Simulation summary

| crystal | space group | system | theory | remark | result | measured |
|---|---|---|---|---|---|---|
| ilmenite-type O3SiZn | - | -2.25% uniaxial strain along [1-100], other dimensions held | r2SCANh | - | computed minimum direct energy gap 6.090 eV | - |
| Ge3SiTiW | Amm2 | - | hybrid DFT (HSE06) | - | computed E_gap 0.00 eV | - |
| Sn2GeSi | R3m | -1.5% biaxial strain in the (0001) plane | hybrid DFT (HSE06) | - | computed E_gap 0.62 eV | - |
| AgCu2PSe4 | I-42m | - | DFT (r2SCAN) | - | formation energy from the elements -0.19 eV atom⁻¹ | - |
| Li3BiSe4 | Cmmm | - | DFT (PBEsol) | - | Debye temperature from elastic constants 237.8 K | - |
| AuBiOTe | Cmme | at 1.5 GPa | MS2 | - | density of electronic states g(E) within roughly 0.2 eV on either side of the Fermi level 0.021 states/eV per atom | - |
| GaIn2SbTe6 | Pm | - | r2SCAN+rVV10 | - | density of electronic states g(E) within roughly 0.2 eV on either side of the Fermi level 0.211 states/eV per atom | - |
| Cu2HgSe2SnTe2 | Fmm2 | - | DFT (r2SCAN) | - | formation energy from the elements -0.25 eV atom⁻¹ | - |
| InZr2 | P6_3/mmc | - | DFT (r2SCAN) | - | formation energy from the elements -0.35 eV atom⁻¹ | - |
| anatase-type O2Zr | I4_1/amd | at 8 GPa | hybrid DFT (HSE06) | - | volumetric strain -3.862 % | - |
| Al6As3GaSb4 | R3m | - | DFT (PBEsol) | - | conduction-band effective mass 0.08 m_0 | - |
| KBaHgAs | F-43m | - | PET-OMAD-S (machine-learned potential) | - | Hill shear modulus 16.67 GPa; Young's modulus (Voigt–Reuss–Hill average) 41.80 GPa; elastic stiffness c11 47.52 GPa; elastic stiffness c12 18.64 GPa; elastic stiffness c44 18.35 GPa; Poisson's ratio (Voigt–Reuss–Hill average) 0.254 | - |
| Si2Ta3Ti | Fmm2 | +0.5% biaxial strain in the (001) plane | hybrid DFT (HSE06) | - | density of electronic states g(E) within roughly 0.2 eV on either side of the Fermi level 0.445 states/eV per atom; strain-induced change in total energy 1.096 meV atom⁻¹; direction-averaged in-plane stress σip (positive for tension) 2.201 GPa | - |
| CeCuGe | P6_3/mmc | -0.8% biaxial strain in the (0001) plane | hybrid DFT (HSE06) | - | cell volume per atom 21.3 Å^3/atom | unstrained CeCuGe (P63/mmc): volume = 21.28 Å³/atom (diffraction) |
| Al3P2As | I-4m2 | - | PET-OMat-S (machine-learned potential) | - | cell volume per atom 21.7 Å^3/atom | - |
| Bi2Sn2TiZr | P4mm | - | DFT (r2SCAN) | without LO-TO splitting | highest Γ-point phonon frequency 212 1/cm | - |
| C3TaTi2 | P-3m1 | - | DFT (PBEsol) | without LO-TO splitting | highest Γ-point phonon frequency 677 1/cm | - |
| Ca4Se3Te | R-3m | - | DFT (PBEsol) | - | conduction-band effective mass 0.36 m_0 | - |
| Ba2CrVSO5 | I4mm | on the lattice of Ba2CrNbSO5 | DFT (PBEsol) | - | lowest zone-centre optic mode frequency (negative when imaginary) -261.2 1/cm | - |
| BiPSc2 | P6_3/mmc | - | DFT (PBEsol) | - | formation energy from the elements -1.15 eV atom⁻¹ | - |
| Pb7S2Se2Te3 | R-3m | - | DFT (r2SCAN) | without LO-TO splitting | highest Γ-point phonon frequency 214 1/cm | - |
| Si3Y2 | Imm2 | - | DFT (PBEsol) | - | lowest zone-centre optic mode frequency (negative when imaginary) 104.8 1/cm; λ 0.341; electron mean free path (EMFP) at room temperature 6.805 nm | - |
| IrBiSe | P213 | - | DFT (PBEsol) | - | formation energy from the elements -0.26 eV atom⁻¹ | - |
| Ba3Sr5Si16 | Pm | - | DFT (r2SCAN) | - | conduction-band effective mass 0.37 m_0 | - |
| NV8 | Fm-3m | - | DFT (r2SCAN) | - | cell volume per atom 12.7 Å^3/atom | - |
| B2CTe | I-42d | - | PET-OMAD-S (machine-learned potential) | - | bulk modulus 177 GPa | - |
| AgCuGeS4Zn | I-4 | +3.38% shear strain between [110] and [001] | PET-OMAD-S (machine-learned potential) | - | lowest zone-centre optic mode frequency (negative when imaginary) 59.03 1/cm | - |
| α-cristobalite GeO2 | P4_12_12 | -1.5% biaxial strain in the (100) plane | DFT (PBEsol) | - | cell volume per atom 14.5 Å^3/atom | unstrained GeO2 (P42/mnm): volume = 9.26 Å³/atom (diffraction) |
| AlGaN3Sc | Imm2 | +1.5% uniaxial strain along [010] | hybrid DFT (HSE06) | - | computed minimum direct energy gap 3.389 eV | - |
| AlLiS2 | I-42d | - | DFT (r2SCAN) | - | static dielectric constant ε0 6.4 | - |
| CuPd2Sc | I4/mmm | - | DFT (PBEsol) | doubtful | c-axis Drude plasma frequency 5.952 eV | - |
| Ba4Zn5Bi | C2/m | - | PET-MAD-S 1.6 (machine-learned potential) | - | bulk modulus 27 GPa | - |